Simulation summary

Q: What does DFT-r2SCAN give for Zr4CoAl (P4/mcc) (no spin)?
A: The average volume per atom is 20 Å3/atom.

Q: What does DFT-r2SCAN give for the (101) face of AlPd₅Sb (P4/mmm)?
A: The surface formation energy is 1.4 J m-2.

Q: What does DFT-r2SCAN give for Co₄Ga₃Ti (I4/mmm)?
A: The density is 8.53 g/cc, the E_compound − E_competing phases is 5 meV per atom, the energy of cohesion is 4.36 eV atom⁻¹ and the D(E_F) is 0.28 per eV per atom.

Q: What does DFT-HSE06 give for BaFS (C2/m)?
A: The calculated minimum direct band gap is 3.68 eV.
As measured, it has a band gap of 2.7 eV (optical reflectance).

Task: estimate the DFT-r2SCAN result for B₄Mn₃MoW₂ (Amm2).
Answer: average volume per atom 10 Å3/atom

Q: What does G0W0 with spin-orbit coupling give for Sr3CaTi4O12 (C2)?
A: The calculated band gap is 3.9 eV.

Q: What does DFT-HSE06 give for BiMg2O4 (Fd-3m)?
A: The calculated minimum direct band gap is 1.29 eV.

Q: What does DFT-PBEsol give for AsNiSc₂ (P2₁/m)?
A: The bulk modulus B_0 is 108 GPa.

Task: estimate the DFT-r2SCAN result for the (213̄1) face of N₂OZr₆ (P3̄1m).
Answer: surface formation energy 1.9 J m-2

Task: estimate the r2SCAN+U+rVV10, with HSE06's ε∞ result for Mg₂O₆VW (P1).
Answer: static dielectric constant 18

Q: What does Boltzmann equation in r2SCAN+U give for Mn2TiO4 (Pnma) (remark: without scattering by spins)?
A: The lattice thermal conductivity anisotropy κ_max/κ_min at 300 K (r2SCAN+U, BTE) is 1.99, the lowest directional κ_L at 300 K (r2SCAN+U, phonon BTE) is 1.38 W m-1 K-1 and the mean phonon thermal conductivity κ_ph at 300 K calculated using r2SCAN with a Hubbard U correction is 2.23 W m-1 K-1.

Task: estimate the the bands' velocities (r2SCAN, with PBEsol's spin-orbit correction) result for Hf5Si3 (P63/mcm).
Answer: plasma frequency (r2SCAN, with any SOC correction) 2.87 eV

Task: estimate the DFT-r2SCAN result for the (310) surface of Cr8Re (I4/mmm).
Answer: workfunction 3.9 eV

Task: estimate the DFT-r2SCAN result for CaHfO₃ (R3c).
Answer: r2SCAN phonon thermal conductivity in the a direction at 600 K from Boltzmann transport theory 4.16 W m-1 K-1, b-axis lattice thermal conductivity at 600 K from the Boltzmann transport equation with r2SCAN 4.16 W m-1 K-1, phonon thermal conductivity along the c axis at 600 K from r2SCAN Boltzmann transport calculations 4.11 W m-1 K-1, phonon mean free path at 50% cumulative lattice thermal conductivity at 600 K (BTE, r2SCAN) 26.5 nm, mean κ_lat at 600 K with no phonon–isotope scattering (r2SCAN phonon BTE) 4.15 W m-1 K-1 and proportion of heat-carrying phonon scattering due to four-phonon interactions in an r2SCAN BTE calculation at 600 K 7.9 %

Q: What does DFT-PBEsol give for Au₂Ba₃Sn₃ (Cmcm)?
A: The E_f is -0.7 eV atom⁻¹.

Task: estimate the phonons at Γ and the response to a field (r2SCAN+rVV10) result for AsBa₃P₂ (P6̄2m).
Answer: ε_s (AMSET input) 13.7 and ħω_po 23 meV

Task: estimate the r2SCAN+rVV10 result for sulvanite Cu₃NbTe₄.
Answer: average volume per atom 26 Å3/atom

Q: What does DFT-r2SCAN give for the (121) face of B₂NiW₂ (Immm) (non-spin-polarized)?
A: The workfunction is 4.6 eV.

Task: estimate the DFT-r2SCAN result for AsNb₉O₂₅ (C2).
Answer: density 4.59 g/cc, E_compound − E_competing phases -13 meV per atom and energy of cohesion 6.51 eV atom⁻¹

Q: What does DFT-r2SCAN give for KNb₆Se₈ (P6̄)?
A: The electrical resistivity of a square nanowire 8 nm wide at 300 K (r2SCAN) is 109.6 μΩ-cm.

Q: What does DFT-r2SCAN give for the (001) face of LaO₆SbSr₂ (P2₁/c)?
A: The surface formation energy is 1.1 J m-2.

Task: estimate the Boltzmann equation in r2SCAN+U result for CrO₁₄P₄V (P1).
Answer: off-diagonal share of the phonon thermal conductivity at 600 K in an r2SCAN+U BTE calculation 32.69 % and average phonon linewidth-to-frequency ratio at 600 K from the Boltzmann transport equation with r2SCAN+U 3.61 %

Task: estimate the r2SCAN, with independent particles result for As₂Be₂Mg (P3̄m1) (gap: own, wavelength: 365, pitch: 164, height: 292).
Answer: n_film(365 nm) 4.62 and thin-film extinction coefficient (k) at λ = 365 nm 0.32

Q: What does anisotropic Eliashberg theory in r2SCAN give for B₄V₃ (Immm)?
A: The anisotropic Eliashberg T_c (r2SCAN, with any spin-orbit correction) is 0.0 K.